{"formula": "ZrTiS2Se2", "sg": "P3m1", "xc": "r²SCAN+rVV10", "C13 [GPa]": 9.58, "C33 [GPa]": 38.47, "C44 [GPa]": 11.71, "Poisson's ratio (Hill)": 0.220}
{"formula": "Hf₂N₂O", "sg": "P-1, No. 2", "xc": "PBEsol", "theoretical band gap [eV]": 1.9}
{"formula": "MgScTe2I", "sg": "P2/m", "xc": "PBEsol", "E_form [eV/atom]": -0.9}
{"formula": "corundum-type In₂O₃", "experimental value": "highest zone-centre phonon = 590.3 cm⁻¹ (powder, room-temperature Raman scattering)", "xc": "PBE", "remark": "without LO-TO splitting", "highest optical phonon frequency at Γ [cm⁻¹]": 566}
{"formula": "kalsilite AlKO₄Si", "sg": "P31c, No. 159", "case": "-3% biaxial strain in the (0001) plane, other dimensions held", "xc": "PBEsol", "remark": "without LO-TO splitting", "highest optical phonon frequency at Γ [cm⁻¹]": 1117}
{"formula": "ordered Ta₀.₅Nb₀.₅N", "sg": "P-6m2, No. 187", "case": "-1% uniaxial strain along [0001]", "xc": "PET-OMAD-S (machine-learned potential)", "E_strain [meV per atom]": 1.945, "applied uniaxial stress (σ > 0 for tension) [GPa]": -6.072}
{"formula": "Ag₂Mn₃O₈V", "sg": "R-3m, No. 166", "xc": "r2SCAN", "remark": "doubtful: it includes the strain energy of another functional's geometry", "E_form [eV/atom]": -1.7}
{"formula": "SSeV", "case": "2D form, +1% biaxial strain in its plane", "xc": "PBE", "⟨dNN⟩ [Å]": 2.389, "thickness between the outermost atoms [Å]": 3.150, "min. V–1NN distance [Å]": 2.331, "longest V bond length in the first coordination shell [Å]": 2.538}
{"formula": "Fe₂InO₄", "sg": "R-3m, No. 166", "case": "spins alternating (10-10) planes", "xc": "PBEsol", "mean atomic volume [Å3/atom]": 12}
{"formula": "ordered Hf₀.₅Ti₀.₅O₂", "sg": "I4₁md, No. 109", "experimental value": "Hf0.5Ti0.5O2 (Pbcn): density = 7.21 g/cm³", "xc": "PBEsol", "unit cell dimension a [Å]": 6.681, "c-axis length [Å]": 6.165, "density [g/cm3]": 7.009, "⟨dNN⟩ [Å]": 1.968, "min. Ti–1NN distance [Å]": 1.939, "longest Ti bond length in the first coordination shell [Å]": 2.027}
{"formula": "L12 Pt₃Zn", "sg": "Pm-3m, No. 221", "xc": "PW91", "remark": "doubtful", "avg. Fermi velocity vF [10⁵ m/s]": 3.791}
{"formula": "TaMoS2Se2", "case": "sheet", "xc": "PBEsol", "unit cell dimension a [Å]": 3.291, "length of lattice vector b [Å]": 5.699, "⟨dNN⟩ [Å]": 2.451, "thickness between the outermost atoms [Å]": 3.312, "min. Ta–1NN distance [Å]": 2.435, "longest Ta bond length in the first coordination shell [Å]": 2.583}